Simulation summary

crystal; space group; case; measured; theory; remark; result
ordered In0.4Ga0.6N; R3m, #160; -; -; SevenNet-l3i5+D3(BJ) (machine-learned potential); -; ΔHf -0.30 eV/atom
YTaAg2Cu8; R3m, #160; +2% biaxial strain in the (0001) plane; -; SevenNet-l3i5 (machine-learned potential); -; V/N 14.6 A^3/atom
In2GaP3; P3m1, #156; -; -; PET-MAD-S 1.6 (machine-learned potential); -; V/N 23.9 A^3/atom
Sr2HfSnO6; P4/m; -1% biaxial strain in the (001) plane; -; MACE-MPA-0+D3(BJ) (machine-learned potential); -; "elastic strain energy 2.491 meV atom⁻¹; direction-averaged in-plane stress σip (positive for tension) -3.006 GPa"
1T-stannic selenide; -; +1.5% shear strain between [1-100] and [11-20]; -; PBE+D3; -; softest optical mode frequency at q = 0 (negative if unstable) 118.8 1/cm
NiMn; Amm2, #38; -; NiMn (P4/mmm): volume = 11.89 Å³/atom (diffraction); DFT-PBEsol; -; V/N 10.7 A^3/atom
hafnium(IV) silicate (HfSiO4); Cmmm, #65; -; HfSiO4 (amorphous): band gap = 6.0 eV; WC; -; calculated band gap Eg 1.77 eV
In2GaAlSbAs3; Pmm2; -2% uniaxial strain along [010]; -; PW91; -; "elastic strain energy 2.685 meV atom⁻¹; applied uniaxial stress (σ > 0 for tension) -1.558 GPa"
InGaTe2; I222; -; -; DFT-r2SCAN; -; "a 6.990 angstrom; unit-cell edge length b 8.369 angstrom; c-axis lattice parameter 8.478 angstrom; mass per unit volume 5.889 g/cc; average nearest-neighbor distance 2.886 angstrom; shortest Ga–neighbor distance in the first coordination shell 2.660 angstrom"
aluminium monoxycarbide (Al2CO); P-4m2, #115; -; -; PBE+D3(BJ); -; relative energy E_rel (reference: R3m ordering) -169.1 meV atom⁻¹
Sn4Ge9C3; P3m1; -; -; DFT-r2SCAN; -; V/N 21.1 A^3/atom
GeSc2TiO6; R3, #146; +1% biaxial strain in the (0001) plane; -; DFT (LDA); -; "elastic strain energy 1.854 meV atom⁻¹; direction-averaged in-plane stress σip (positive for tension) 2.762 GPa"
Cd3Be3SSe5; P3m1, #156; -; -; DFT-PBEsol; -; hole effective mass (harmonic mean over directions) 0.378 m0
ScInAlN3; Imm2, #44; -0.5% uniaxial strain along [100]; -; DFT-PBE; -; calculated band gap Eg 1.84 eV
wolframite-type scandium orthoniobate; P2/c, #13; +2% biaxial strain in the (001) plane, other dimensions held; -; DFT-r2SCAN; -; "average nearest-neighbor distance 1.958 angstrom; shortest O–neighbor distance in the first coordination shell 1.894 angstrom; distance from oxygen to the furthest atom in its first coordination sphere 2.254 angstrom"
Sc2Ge2Te5; P-3m1; -; -; revPBE; doubtful: it includes the strain energy of another functional's geometry; ΔHf -0.67 eV/atom
Fe2Rh3In; P-3m1, #164; -; -; DFT-r2SCAN; -; "N(E) within ~0.2 eV of EF 0.741 states/eV per atom; spin polarization P close to the Fermi level -68.11 %; largest local magnetic moment (spin contribution) 3.334 μ_B"
Ti3Co3Ge2Si; P-6; -2% biaxial strain in the (0001) plane; -; DFT-PBE; -; V/N 13.3 A^3/atom
ZrSnS2Se2; -; nanosheet; -; rev-vdW-DF2; -; ΔHf -0.86 eV/atom
Ba3Zr2Te7; I4/mmm; -; -; DFT-r2SCAN; -; "mass per unit volume 5.436 g/cc; average nearest-neighbor distance 3.033 angstrom; a 5.635 angstrom; c-axis lattice parameter 28.62 angstrom; average first-shell bond length around the Te site 2.851 angstrom"
CsCl-type ZrRh; -; -; a = 3.255 Å (CsCl-type, high-temperature form); DFT-r2SCAN; -; "mass per unit volume 9.140 g/cc; average nearest-neighbor distance 2.840 angstrom; a 3.279 angstrom; ⟨dNN⟩ (Zr site, 8-fold coordination) 2.840 angstrom"
La5Pb3Br; P63/mcm; -; -; DFT (LDA); -; N(E) within ~0.4 eV of EF 0.805 states/eV per atom
ordered In0.5Al0.5Sb; P3m1, #156; -; -; PET-OMat-S (machine-learned potential); -; "shear modulus (VRH average) 21.80 GPa; modulus of elasticity (Hill average) 55.86 GPa; elastic constant C11 72.99 GPa; elastic constant C12 30.44 GPa; elastic constant C13 22.06 GPa; elastic constant C33 87.36 GPa"
Ba2AlTaO6; P4/mmm; -; -; DFT-r2SCAN; doubtful; conduction-band effective mass 0.44 m0